DFT results

[a learned potential, harmonic, on a structure that the potential relaxed and DFT didn't] Ag3KS2 [#164], element: K: lowest Γ-point optical phonon frequency from a machine-learned potential (negative if imaginary) = 49 cm^-1, highest Γ-point phonon frequency without LO-TO splitting (machine-learning potential) = 365 cm^-1, MLIP-predicted frequency of the softest cell-doubling mode (negative for an unstable mode) = 21 cm^-1, largest imaginary phonon frequency from a machine-learning potential (given as negative, 0 if none) = 0 cm^-1, phonon ω_max (MLIP) = 377 cm^-1, ⟨ω_ph⟩ (ML potential) = 142 cm^-1
[a learned potential, harmonic, on a structure that the potential relaxed and DFT didn't] AlZn2SbN4 [#7], element: Sb: lowest Γ-point optical phonon frequency from a machine-learned potential (negative if imaginary) = 114 cm^-1, highest Γ-point phonon frequency without LO-TO splitting (machine-learning potential) = 774 cm^-1, MLIP-predicted frequency of the softest cell-doubling mode (negative for an unstable mode) = 91 cm^-1, largest imaginary phonon frequency from a machine-learning potential (given as negative, 0 if none) = 0 cm^-1, phonon ω_max (MLIP) = 841 cm^-1, ⟨ω_ph⟩ (ML potential) = 417 cm^-1
[a learned potential, harmonic, on a structure that the potential relaxed and DFT didn't] TeSeO4 [#1]: lowest Γ-point optical phonon frequency from a machine-learned potential (negative if imaginary) = 43 cm^-1, highest Γ-point phonon frequency without LO-TO splitting (machine-learning potential) = 950 cm^-1, MLIP-predicted frequency of the softest cell-doubling mode (negative for an unstable mode) = -610 cm^-1, largest imaginary phonon frequency from a machine-learning potential (given as negative, 0 if none) = -610 cm^-1, phonon ω_max (MLIP) = 1082 cm^-1
[a learned potential, harmonic, on a structure that the potential relaxed and DFT didn't] RbVWO6 [Ima2], element: Rb: lowest Γ-point optical phonon frequency from a machine-learned potential (negative if imaginary) = -86 cm^-1, highest Γ-point phonon frequency without LO-TO splitting (machine-learning potential) = 968 cm^-1, MLIP-predicted frequency of the softest cell-doubling mode (negative for an unstable mode) = -78 cm^-1, largest imaginary phonon frequency from a machine-learning potential (given as negative, 0 if none) = -86 cm^-1, phonon ω_max (MLIP) = 993 cm^-1
[a learned potential, harmonic, on a structure that the potential relaxed and DFT didn't] SnGeS3 [#46]: lowest Γ-point optical phonon frequency from a machine-learned potential (negative if imaginary) = 42 cm^-1, highest Γ-point phonon frequency without LO-TO splitting (machine-learning potential) = 426 cm^-1, MLIP-predicted frequency of the softest cell-doubling mode (negative for an unstable mode) = -30 cm^-1, largest imaginary phonon frequency from a machine-learning potential (given as negative, 0 if none) = -30 cm^-1, phonon ω_max (MLIP) = 455 cm^-1 [experimental value: SnGeS3 (P21/c): highest zone-centre phonon 432 cm⁻¹ (single crystal, 4.2 K, unpolarised Raman scattering)]
[a learned potential, harmonic, on a structure that the potential relaxed and DFT didn't] Hg2NiLa [#63]: lowest Γ-point optical phonon frequency from a machine-learned potential (negative if imaginary) = 62 cm^-1, highest Γ-point phonon frequency without LO-TO splitting (machine-learning potential) = 165 cm^-1, MLIP-predicted frequency of the softest cell-doubling mode (negative for an unstable mode) = 38 cm^-1, largest imaginary phonon frequency from a machine-learning potential (given as negative, 0 if none) = 0 cm^-1, phonon ω_max (MLIP) = 168 cm^-1, ⟨ω_ph⟩ (ML potential) = 100 cm^-1
[PET-MAD, harmonic (on a structure that the potential relaxed and DFT didn't)] Ag2BaH4 [#123], element: Ba: lowest Γ-point optical phonon frequency from a machine-learned potential (negative if imaginary) = 47 cm^-1, highest Γ-point phonon frequency without LO-TO splitting (machine-learning potential) = 1673 cm^-1, MLIP-predicted frequency of the softest cell-doubling mode (negative for an unstable mode) = -266 cm^-1, largest imaginary phonon frequency from a machine-learning potential (given as negative, 0 if none) = -266 cm^-1, phonon ω_max (MLIP) = 1673 cm^-1
[a learned potential, harmonic, on a structure that the potential relaxed and DFT didn't] HCl [#176]: lowest Γ-point optical phonon frequency from a machine-learned potential (negative if imaginary) = 38 cm^-1, highest Γ-point phonon frequency without LO-TO splitting (machine-learning potential) = 2904 cm^-1, MLIP-predicted frequency of the softest cell-doubling mode (negative for an unstable mode) = -58 cm^-1, largest imaginary phonon frequency from a machine-learning potential (given as negative, 0 if none) = -122 cm^-1, phonon ω_max (MLIP) = 2917 cm^-1 [experimental value: HCl (Cmc21): highest zone-centre phonon 2748 cm⁻¹ (77 K, vibrational spectroscopy)]
[a learned potential, harmonic, on a structure that the potential relaxed and DFT didn't] LiBF4 [#11]: lowest Γ-point optical phonon frequency from a machine-learned potential (negative if imaginary) = -108 cm^-1, highest Γ-point phonon frequency without LO-TO splitting (machine-learning potential) = 1188 cm^-1, MLIP-predicted frequency of the softest cell-doubling mode (negative for an unstable mode) = -108 cm^-1, largest imaginary phonon frequency from a machine-learning potential (given as negative, 0 if none) = -108 cm^-1, phonon ω_max (MLIP) = 1221 cm^-1
[a learned potential, harmonic, on a structure that the potential relaxed and DFT didn't] Hf3Co3Sb4 [I-43d], element: Sb: lowest Γ-point optical phonon frequency from a machine-learned potential (negative if imaginary) = -46 cm^-1, highest Γ-point phonon frequency without LO-TO splitting (machine-learning potential) = 289 cm^-1, MLIP-predicted frequency of the softest cell-doubling mode (negative for an unstable mode) = -28 cm^-1, largest imaginary phonon frequency from a machine-learning potential (given as negative, 0 if none) = -46 cm^-1, phonon ω_max (MLIP) = 289 cm^-1
[a learned potential, harmonic, on a structure that the potential relaxed and DFT didn't] Hf3Ge2 [#127], element: Ge: lowest Γ-point optical phonon frequency from a machine-learned potential (negative if imaginary) = 96 cm^-1, highest Γ-point phonon frequency without LO-TO splitting (machine-learning potential) = 243 cm^-1, MLIP-predicted frequency of the softest cell-doubling mode (negative for an unstable mode) = 54 cm^-1, largest imaginary phonon frequency from a machine-learning potential (given as negative, 0 if none) = 0 cm^-1, phonon ω_max (MLIP) = 246 cm^-1, ⟨ω_ph⟩ (ML potential) = 150 cm^-1
[a learned potential, harmonic, on a structure that the potential relaxed and DFT didn't] OsSbP [#14], element: Sb: lowest Γ-point optical phonon frequency from a machine-learned potential (negative if imaginary) = 90 cm^-1, highest Γ-point phonon frequency without LO-TO splitting (machine-learning potential) = 432 cm^-1, MLIP-predicted frequency of the softest cell-doubling mode (negative for an unstable mode) = 73 cm^-1, largest imaginary phonon frequency from a machine-learning potential (given as negative, 0 if none) = 0 cm^-1, phonon ω_max (MLIP) = 432 cm^-1, ⟨ω_ph⟩ (ML potential) = 225 cm^-1
[PET-MAD, harmonic, on a structure that the potential relaxed and DFT didn't] PbHg4CsAs2 [#123], element: Cs: lowest Γ-point optical phonon frequency from a machine-learned potential (negative if imaginary) = -15 cm^-1, highest Γ-point phonon frequency without LO-TO splitting (machine-learning potential) = 126 cm^-1, MLIP-predicted frequency of the softest cell-doubling mode (negative for an unstable mode) = -29 cm^-1, largest imaginary phonon frequency from a machine-learning potential (given as negative, 0 if none) = -29 cm^-1, phonon ω_max (MLIP) = 149 cm^-1
[a learned potential, harmonic, on a structure that the potential relaxed and DFT didn't] TiCuCs3S4 [#13]: lowest Γ-point optical phonon frequency from a machine-learned potential (negative if imaginary) = 20 cm^-1, highest Γ-point phonon frequency without LO-TO splitting (machine-learning potential) = 450 cm^-1, MLIP-predicted frequency of the softest cell-doubling mode (negative for an unstable mode) = 13 cm^-1, largest imaginary phonon frequency from a machine-learning potential (given as negative, 0 if none) = 0 cm^-1, phonon ω_max (MLIP) = 467 cm^-1, ⟨ω_ph⟩ (ML potential) = 162 cm^-1
[PET-OMAD, harmonic (on a structure that the potential relaxed and DFT didn't)] SnInCsTe4 [#23], element: In: lowest Γ-point optical phonon frequency from a machine-learned potential (negative if imaginary) = -13 cm^-1, highest Γ-point phonon frequency without LO-TO splitting (machine-learning potential) = 201 cm^-1, MLIP-predicted frequency of the softest cell-doubling mode (negative for an unstable mode) = -12 cm^-1, largest imaginary phonon frequency from a machine-learning potential (given as negative, 0 if none) = -13 cm^-1, phonon ω_max (MLIP) = 204 cm^-1
[a learned potential, harmonic, on a structure that the potential relaxed and DFT didn't] Ga2AgNaSe4 [#82], element: Ag: lowest Γ-point optical phonon frequency from a machine-learned potential (negative if imaginary) = 35 cm^-1, highest Γ-point phonon frequency without LO-TO splitting (machine-learning potential) = 262 cm^-1, MLIP-predicted frequency of the softest cell-doubling mode (negative for an unstable mode) = 20 cm^-1, largest imaginary phonon frequency from a machine-learning potential (given as negative, 0 if none) = 0 cm^-1, phonon ω_max (MLIP) = 293 cm^-1, ⟨ω_ph⟩ (ML potential) = 151 cm^-1
[a learned potential, harmonic, on a structure that the potential relaxed and DFT didn't] SnRe3As4P2 [#139], element: Sn: lowest Γ-point optical phonon frequency from a machine-learned potential (negative if imaginary) = 87 cm^-1, highest Γ-point phonon frequency without LO-TO splitting (machine-learning potential) = 371 cm^-1, MLIP-predicted frequency of the softest cell-doubling mode (negative for an unstable mode) = 69 cm^-1, largest imaginary phonon frequency from a machine-learning potential (given as negative, 0 if none) = 0 cm^-1, phonon ω_max (MLIP) = 371 cm^-1, ⟨ω_ph⟩ (ML potential) = 211 cm^-1
[a learned potential, harmonic, on a structure that the potential relaxed and DFT didn't] NaMg3SbO6 [R-3c], element: Sb: lowest Γ-point optical phonon frequency from a machine-learned potential (negative if imaginary) = -90 cm^-1, highest Γ-point phonon frequency without LO-TO splitting (machine-learning potential) = 778 cm^-1, MLIP-predicted frequency of the softest cell-doubling mode (negative for an unstable mode) = -36 cm^-1, largest imaginary phonon frequency from a machine-learning potential (given as negative, 0 if none) = -90 cm^-1, phonon ω_max (MLIP) = 794 cm^-1
[PET-OMat, harmonic, on a structure that the potential relaxed and DFT didn't] VUTlO6 [#14]: lowest Γ-point optical phonon frequency from a machine-learned potential (negative if imaginary) = 20 cm^-1, highest Γ-point phonon frequency without LO-TO splitting (machine-learning potential) = 963 cm^-1, MLIP-predicted frequency of the softest cell-doubling mode (negative for an unstable mode) = 15 cm^-1, largest imaginary phonon frequency from a machine-learning potential (given as negative, 0 if none) = 0 cm^-1, phonon ω_max (MLIP) = 974 cm^-1, ⟨ω_ph⟩ (ML potential) = 318 cm^-1
[a learned potential, harmonic, on a structure that the potential relaxed and DFT didn't] WLiSbO6 [#102]: lowest Γ-point optical phonon frequency from a machine-learned potential (negative if imaginary) = 57 cm^-1, highest Γ-point phonon frequency without LO-TO splitting (machine-learning potential) = 941 cm^-1, MLIP-predicted frequency of the softest cell-doubling mode (negative for an unstable mode) = 39 cm^-1, largest imaginary phonon frequency from a machine-learning potential (given as negative, 0 if none) = 0 cm^-1, phonon ω_max (MLIP) = 954 cm^-1, ⟨ω_ph⟩ (ML potential) = 405 cm^-1
[PET-MAD, harmonic (on a structure that the potential relaxed and DFT didn't)] BaCs2AsH [#99], element: Ba: lowest Γ-point optical phonon frequency from a machine-learned potential (negative if imaginary) = 21 cm^-1, highest Γ-point phonon frequency without LO-TO splitting (machine-learning potential) = 921 cm^-1, MLIP-predicted frequency of the softest cell-doubling mode (negative for an unstable mode) = -42 cm^-1, largest imaginary phonon frequency from a machine-learning potential (given as negative, 0 if none) = -42 cm^-1, phonon ω_max (MLIP) = 961 cm^-1
[a learned potential, harmonic, on a structure that the potential relaxed and DFT didn't] LiBH4 [#146]: lowest Γ-point optical phonon frequency from a machine-learned potential (negative if imaginary) = -57 cm^-1, highest Γ-point phonon frequency without LO-TO splitting (machine-learning potential) = 2521 cm^-1, MLIP-predicted frequency of the softest cell-doubling mode (negative for an unstable mode) = -175 cm^-1, largest imaginary phonon frequency from a machine-learning potential (given as negative, 0 if none) = -175 cm^-1, phonon ω_max (MLIP) = 2544 cm^-1
[a learned potential, harmonic, on a structure that the potential relaxed and DFT didn't] RuO3 [#221]: lowest Γ-point optical phonon frequency from a machine-learned potential (negative if imaginary) = 238 cm^-1, highest Γ-point phonon frequency without LO-TO splitting (machine-learning potential) = 678 cm^-1, MLIP-predicted frequency of the softest cell-doubling mode (negative for an unstable mode) = -87 cm^-1, largest imaginary phonon frequency from a machine-learning potential (given as negative, 0 if none) = -87 cm^-1, phonon ω_max (MLIP) = 853 cm^-1
[a learned potential, harmonic, on a structure that the potential relaxed and DFT didn't] ZnBePt [#194], element: Be: lowest Γ-point optical phonon frequency from a machine-learned potential (negative if imaginary) = 32 cm^-1, highest Γ-point phonon frequency without LO-TO splitting (machine-learning potential) = 439 cm^-1, MLIP-predicted frequency of the softest cell-doubling mode (negative for an unstable mode) = -41 cm^-1, largest imaginary phonon frequency from a machine-learning potential (given as negative, 0 if none) = -41 cm^-1, phonon ω_max (MLIP) = 451 cm^-1
[a learned potential, harmonic, on a structure that the potential relaxed and DFT didn't] NaCd3SbO6 [R-3c], element: Sb: lowest Γ-point optical phonon frequency from a machine-learned potential (negative if imaginary) = -32 cm^-1, highest Γ-point phonon frequency without LO-TO splitting (machine-learning potential) = 711 cm^-1, MLIP-predicted frequency of the softest cell-doubling mode (negative for an unstable mode) = 28 cm^-1, largest imaginary phonon frequency from a machine-learning potential (given as negative, 0 if none) = -32 cm^-1, phonon ω_max (MLIP) = 711 cm^-1
[a learned potential, harmonic, on a structure that the potential relaxed and DFT didn't] LuIn6P7S28 [I-4]: lowest Γ-point optical phonon frequency from a machine-learned potential (negative if imaginary) = 20 cm^-1, highest Γ-point phonon frequency without LO-TO splitting (machine-learning potential) = 583 cm^-1, MLIP-predicted frequency of the softest cell-doubling mode (negative for an unstable mode) = -23 cm^-1, largest imaginary phonon frequency from a machine-learning potential (given as negative, 0 if none) = -23 cm^-1, phonon ω_max (MLIP) = 599 cm^-1
[a learned potential, harmonic, on a structure that the potential relaxed and DFT didn't] KAg2VO4 [I-42m]: lowest Γ-point optical phonon frequency from a machine-learned potential (negative if imaginary) = 26 cm^-1, highest Γ-point phonon frequency without LO-TO splitting (machine-learning potential) = 800 cm^-1, MLIP-predicted frequency of the softest cell-doubling mode (negative for an unstable mode) = 10 cm^-1, largest imaginary phonon frequency from a machine-learning potential (given as negative, 0 if none) = 0 cm^-1, phonon ω_max (MLIP) = 853 cm^-1, ⟨ω_ph⟩ (ML potential) = 282 cm^-1
[a learned potential, harmonic, on a structure that the potential relaxed and DFT didn't] Ti2LaLiO6 [#146]: lowest Γ-point optical phonon frequency from a machine-learned potential (negative if imaginary) = 90 cm^-1, highest Γ-point phonon frequency without LO-TO splitting (machine-learning potential) = 849 cm^-1, MLIP-predicted frequency of the softest cell-doubling mode (negative for an unstable mode) = 63 cm^-1, largest imaginary phonon frequency from a machine-learning potential (given as negative, 0 if none) = 0 cm^-1, phonon ω_max (MLIP) = 849 cm^-1, ⟨ω_ph⟩ (ML potential) = 350 cm^-1
[a learned potential, harmonic, on a structure that the potential relaxed and DFT didn't] PtMgGe [#62], element: Ge: lowest Γ-point optical phonon frequency from a machine-learned potential (negative if imaginary) = 30 cm^-1, highest Γ-point phonon frequency without LO-TO splitting (machine-learning potential) = 268 cm^-1, MLIP-predicted frequency of the softest cell-doubling mode (negative for an unstable mode) = 11 cm^-1, largest imaginary phonon frequency from a machine-learning potential (given as negative, 0 if none) = -19 cm^-1, phonon ω_max (MLIP) = 293 cm^-1
[a learned potential, harmonic, on a structure that the potential relaxed and DFT didn't] CaGeTe2 [P4/mmm]: lowest Γ-point optical phonon frequency from a machine-learned potential (negative if imaginary) = -118 cm^-1, highest Γ-point phonon frequency without LO-TO splitting (machine-learning potential) = 211 cm^-1, MLIP-predicted frequency of the softest cell-doubling mode (negative for an unstable mode) = -115 cm^-1, largest imaginary phonon frequency from a machine-learning potential (given as negative, 0 if none) = -118 cm^-1, phonon ω_max (MLIP) = 229 cm^-1
[a learned potential, harmonic, on a structure that the potential relaxed and DFT didn't] Na3PO2S2 [#8]: lowest Γ-point optical phonon frequency from a machine-learned potential (negative if imaginary) = 101 cm^-1, highest Γ-point phonon frequency without LO-TO splitting (machine-learning potential) = 1095 cm^-1, MLIP-predicted frequency of the softest cell-doubling mode (negative for an unstable mode) = 46 cm^-1, largest imaginary phonon frequency from a machine-learning potential (given as negative, 0 if none) = 0 cm^-1, phonon ω_max (MLIP) = 1127 cm^-1, ⟨ω_ph⟩ (ML potential) = 310 cm^-1
[a learned potential, harmonic, on a structure that the potential relaxed and DFT didn't] SnTeF6 [#43]: lowest Γ-point optical phonon frequency from a machine-learned potential (negative if imaginary) = -54 cm^-1, highest Γ-point phonon frequency without LO-TO splitting (machine-learning potential) = 681 cm^-1, MLIP-predicted frequency of the softest cell-doubling mode (negative for an unstable mode) = -36 cm^-1, largest imaginary phonon frequency from a machine-learning potential (given as negative, 0 if none) = -54 cm^-1, phonon ω_max (MLIP) = 688 cm^-1